How well do first-principles methods describe BiCuPdSe3 (P212121)?

Volume. Experiment gives 22.66 Å³/atom (diffraction). Calculations give 23.63 Å³/atom with HSE06, 22.63 Å³/atom with r2SCAN+D3(BJ)-ATM, 21.94 Å³/atom with PBEsol, 23.19 Å³/atom with PET-MAD-S 1.6 (machine-learned potential) and 23.11 Å³/atom with r2SCAN.